compound; space group; system; theory; theoretical bandgap [eV]; lab value
SnPtTe4; P2/m; +2% uniaxial strain along [010], other dimensions held; rev-vdW-DF2; 0.00; -
NaCl-type strontium monotelluride; -; -; mBJ; 2.45; smallest direct gap = 3.6 eV (optical spectroscopy)
NbScCa2O6; P4/mmm, #123; fixed Sr2ScNbO6 cell; PW91; 1.40; -
AlGa2N3; P3m1, #156; -; PBEsol; 2.51; AlGa2N3 (alloy, P63mc): band gap = 4.09 eV (film, photoluminescence peak)
AlGaIn2P4; P-4m2, #115; +1% (001) biaxial strain, out-of-plane dimension fixed; HSE06@PBE; 1.93; unstrained Al0.25Ga0.25In0.5P (alloy, F-43m): band gap = 2.25 eV (disordered alloy, at direct-indirect crossover composition)
Pb4SSeTe2; R3m, #160; +3% (0001) biaxial strain, out-of-plane dimension fixed; HSE06; 0.88; -
hexagonal cadmium monosulfide; -; -; GW (G0W0@PBEsol); 1.99; band gap = 2.42 eV (hexagonal)
ZnGeO2; P4/nmm, #129; -; LDA; 1.06; -
SnBrI; P3m1, #156; fixed PbBrI cell; LDA; 1.57; -
orthorhombic lithium manganese dioxide; -; +1.5% (010) biaxial strain, out-of-plane dimension fixed; r2SCAN; 1.35; -
Cu2InAlO4; P2/m; -; HSE06; 2.34; -
wurtzite beryllium monoxide; -; under biaxial strain of +1.2% in the (0001) plane; HSE06; 9.08; unstrained BeO (P63mc): band gap = 10.59 eV (ground-state structure, not zinc-blende)